## HfSnS3Se [P3m1], neutral Se interstitial, 24-atom cell, from the pure elements
DFT (LDA) results
remark: doubtful: it includes the strain energy of another functional's geometry
ΔEf: 1.61 eV

## HfSiC2 [No. 160], neutral C vacancy (VC) (next to 3 Hf and 1 Si), 28-atom supercell
DFT-PBEsol results
calculated largest Eg near the Fermi energy: 0.377 eV
calculated energy gap between occupied and unoccupied states: 0.316 eV

## TiSi2, (001) film, about 8 Å thick, with V for the outermost Ti
DFT (LDA) results
calculated bandgap energy: 0.00 eV

## Sn3SiGe4 [No. 215]
TPSS results
remark: doubtful
density of electronic states g(E) within roughly 0.4 eV on either side of the Fermi level: 0.048 states/eV per atom

## SnGeBi4Se8, freestanding sheet
HSE03 results
remark: doubtful
VBM depth below vacuum: 5.87 eV

## Li4Cd2SiGeO8 [C2]
MACE-MPA-0+D3(BJ) (machine-learned potential) results
mean atomic volume: 12.2 Å³/atom

## CdZn4SSe4 [Imm2], (100) surface, 8.0 Å film
DFT-PBEsol results
EA: 3.93 eV

## α-manganese telluride(11-20) surface, t_film = 8.4 Å
DFT-PBEsol results
remark: not the ground state
net spin moment: 2.16 μ_B/atom

## Ta4SeS, Br substituting for S in a sheet, 1 in 4
PW91 results
remark: doubtful
work function: 3.77 eV

## ZnMgO2 [No. 166], O-site Cl (ClO), site fraction 1/14
SevenNet-l3i5 (machine-learned potential) results
ΔE_sub: 4.04 eV

## BiRh2Zr2Sb(11-20) surface [No. 160], t_film = 9.0 Å
DFT-PBE results
mean nearest-neighbor separation: 2.656 Å
geometric slab thickness excluding atomic radii: 7.392 Å
shortest interatomic distance: 2.540 Å

## magnesium phosphide(11-20) surface [No. 164], t_film = 8.3 Å
DFT-r2SCAN results
VBM depth below vacuum: 4.51 eV

## HfZrC2 [P4/mmm], (110) surface, 7.0 Å film
DFT (LDA) results
remark: doubtful: it includes the strain energy of another functional's geometry
E_surf: 2.16 J/m2

## Rh2O3(III)-type indium(III) oxide, In-site Zn (ZnIn) (site 1 of 2), site fraction 1/16
DFT-PBE results
net spin magnetization integrated over the cell: 1 μB
max. atomic spin moment ms: 0.157 μB

## MoW2C3 [No. 187]
DFT-PBEsol results
density of electronic states g(E) within roughly 0.4 eV on either side of the Fermi level: 0.184 states/eV per atom

## Al3Cu2Ir(100) surface [No. 65], t_film = 6.3 Å
DFT-PBEsol results
E_surf: 1.42 J/m2

## In3P2As [No. 25], P-site Sn (SnP) (site 3 of 3), site fraction 1/8
DFT-PBEsol results
remark: doubtful: the moment doesn't fit the electron count, so bands are partly filled on this k-mesh
net spin magnetization integrated over the cell: 0.560 μB
max. atomic spin moment ms: 0.111 μB

## diamond cubic Si [Fd-3m], (111) surface, 12.6 Å film, hydrogen-capped
SCAN results
surface energy referenced to the bulk and molecular H2: 0.112 J/m2

## tetragonal tungsten disilicide(001) surface [No. 139], t_film = 3.9 Å
DFT (LDA) results
density of electronic states g(E) within roughly 0.2 eV on either side of the Fermi level: 1.050 states/eV per atom

## SrBa, (010) slab, ~13 Å slab cut parallel to {110} of the cubic parent structure, with La occupying the outermost Ba sites
DFT-PBEsol results
work function: 2.74 eV

## GaVAl6O12 [No. 146]
DFT-PBEsol results
net spin moment: 0.10 μ_B/atom

## rammelsbergite (NiAs2) [Pnnm], Cu substituting for Ni, 1 in 8
PET-OMat-S (machine-learned potential) results
ΔE_sub: 1.13 eV

## Au5W3 [No. 229]
PET-OMat-S (machine-learned potential) results
enthalpy of formation: 0.69 eV atom⁻¹

## tungstenite (tungsten disulfide) [No. 194], freestanding sheet, 5L
LDA (VWN) results
calculated Eg^dir: 1.753 eV
experiment: bulk WS2 (P63/mmc): smallest direct gap = 1.97 eV (spectroscopic ellipsometry)